First-principles data

HSE06 predicts that an isolated sheet of MgCdCl₄ (+1.6% biaxial strain in its plane) has a calculated smallest valence-to-conduction band gap at the same k-point of 5.581 eV.
PBE predicts that CuNi [P6̄m2] (-1% biaxial strain in the (0001) plane) (remark: doubtful) has a calculated band gap of 0.0 eV.
PBEsol gives Zr₃Hf₂N₅ [C2/m] (+4.5% shear strain between [001] and [010]) an electronic DOS in a window of about ±0.2 eV centered on the Fermi energy of 0.319 states/eV per atom, a total energy per atom referenced to zero strain of 15.05 meV per atom and a shearing stress (τ) of 9.281 GPa.
SevenNet-l3i5 (machine-learned potential) predicts that InBSeF₄ [F4̄3m] (remark: without LO-TO splitting) has a highest-frequency Γ mode without LO–TO splitting of 984 cm⁻¹.
revPBE gives molybdenum (Mo) (started as Fmmm) an atomic volume of 16 Å³ per atom. In experiments on Mo (Im-3m), the volume is 15.59 Å³/atom (diffraction).
PBE predicts that Ru₃VZr₂Si₃ [Amm2] (-2.4% biaxial strain in the (001) plane) has a magnetization M of 0.1 μB/atom.
PBEsol gives WMo7N8 [P-6m2] (+1% uniaxial strain along [0001]) an a-axis length of 2.826 Å, a unit-cell parameter c of 22.87 Å, a ρ_calc of 10.15 g cm⁻³, a mean NN distance of 2.148 Å, a d_min(N–first shell) of 2.123 Å and a longest N bond length in the first coordination shell of 2.238 Å.
PBEsol gives Cu2InAlTe4 [I-4] (-1.2% uniaxial strain along [110]) an a-axis length of 6.049 Å, a unit-cell parameter c of 12.24 Å, a ρ_calc of 5.779 g cm⁻³, a mean NN distance of 2.588 Å, a d_min(Te–first shell) of 2.543 Å and a longest Te bond length in the first coordination shell of 2.795 Å.
mBJ gives WMoSTe3 [P3m1] (+2% uniaxial strain along [11-20]) a me* of 0.62 m_e.
PET-OMat-S+D3(BJ) (machine-learned potential) predicts that BaSrHf2O6 [P4/mmm] (-1.6% biaxial strain in the (110) plane) has a total energy per atom referenced to zero strain of 6.826 meV per atom and a ⟨σ∥⟩ (tension positive) of -6.074 GPa.
PET-OMAD-S (machine-learned potential) gives AlInScN₃ [P3̄m1] an atomic volume of 11 Å³ per atom.
PW91 predicts that fluorite-type cobalt disilicide (+1.2% biaxial strain in the (001) plane) has an atomic volume of 13 Å³ per atom. When unstrained CoSi2 (Fm-3m) is measured, the volume is 12.87 Å³/atom (diffraction).
LDA gives GaSe [Fm-3m] (remark: doubtful: it includes the strain energy of another functional's geometry) a ΔE (vs. R3m phase) of 142.4 meV per atom.
PBE predicts that ReMo [Cmmm] (at 16 GPa) has an atomic volume of 15 Å³ per atom.
GFN1-xTB (tight binding) gives Nb₃TaSe₈ [P2/m] (+1.5% uniaxial strain along [100]) an atomic volume of 19 Å³ per atom.
HSE06 predicts that Pb₂SeTe [R3̄m] has a calculated band gap of 0.9 eV. Measurements on PbSe0.5Te0.5 (alloy, Fm-3m) find a band gap of 0.3 eV (300 K, optical gap).
LDA gives Al₂CoCu [Fm3̄m] an electronic DOS in a window of about ±0.2 eV centered on the Fermi energy of 0.507 states/eV per atom and a mean magnitude of the group velocity on the Fermi surface of 5.657 10⁵ m/s.
PBEsol gives an isolated sheet of rhodium dioxide (RhO₂) (+1% biaxial strain in its plane) a lowest optical phonon frequency at Γ (imaginary shown as negative) of 452.0 cm⁻¹.
PBE gives B2 cobalt aluminide (+0.5% biaxial strain in the (110) plane) an atomic volume of 12 Å³ per atom.
Stillinger-Weber (force field) predicts that Zn₆S₅Te [Cm] (+2% uniaxial strain along [100]) has an atomic volume of 22 Å³ per atom.
PET-OMAD-S (machine-learned potential) gives SiS2 [P63/mmc] (remark: doubtful: it includes the strain energy of another functional's geometry) a ΔE (vs. Ibam phase) of 457.9 meV per atom.
MACE-MPA-0 (machine-learned potential) gives ilmenite-type zinc metasilicate (+1.5% uniaxial strain along [1-100]) a total energy per atom referenced to zero strain of 1.675 meV per atom and an applied uniaxial stress (σ > 0 for tension) of 3.761 GPa.
LDA gives Pb2Zn5S6Se [R3m] a ΔEf of -0.7 eV per atom.
r2SCAN gives Ni₂La₃B₂N₃ [I4/mmm] (-1.2% biaxial strain in the (001) plane) a calculated band gap of 0.0 eV. In experiments on unstrained Ni2La3B2N3 (I4/mmm), the band gap is 0 eV (a metal, no gap).
PET-MAD-S 1.6 (machine-learned potential) predicts that LiZnC12 [P6/mmm] has a ΔEf of 0.0 eV per atom.
r2SCAN predicts that VMnNaF₆ [P4₂nm] has a largest local magnetic moment (spin contribution) of 4.630 μB.
PBE+D3(BJ) gives MoNb₃S₅Se₃ [Cm] a ΔEf of -1.0 eV per atom.
MACE-MPA-0 (machine-learned potential) predicts that TiHfSe₄ [I4̄m2] has a lowest optical phonon frequency at Γ (imaginary shown as negative) of -118.1 cm⁻¹.
AM05 predicts that boron phosphide (BP) [Fmm2] (remark: doubtful: it includes the strain energy of another functional's geometry) has a ΔEf of 0.0 eV per atom. When BP (cubic, F-43m) is measured, the formation enthalpy is -29 kcal/mol (295 K, from violet phosphorus).
PET-OMat-S (machine-learned potential) gives an isolated sheet of cobalt dichloride (CoCl₂) a lowest optical phonon frequency at Γ (imaginary shown as negative) of 140.9 cm⁻¹.
EAM (force field) predicts that AuPd₆Fe [P4/mmm] (+0.5% biaxial strain in the (110) plane) has a total energy per atom referenced to zero strain of 0.567 meV per atom and a ⟨σ∥⟩ (tension positive) of 1.236 GPa.
PBEsol predicts that GaNiMn₂N [P4/mmm] (+1.8% shear strain between [001] and [100]) has a mean NN distance of 2.022 Å, a d_min(N–first shell) of 1.857 Å and a longest N bond length in the first coordination shell of 1.913 Å.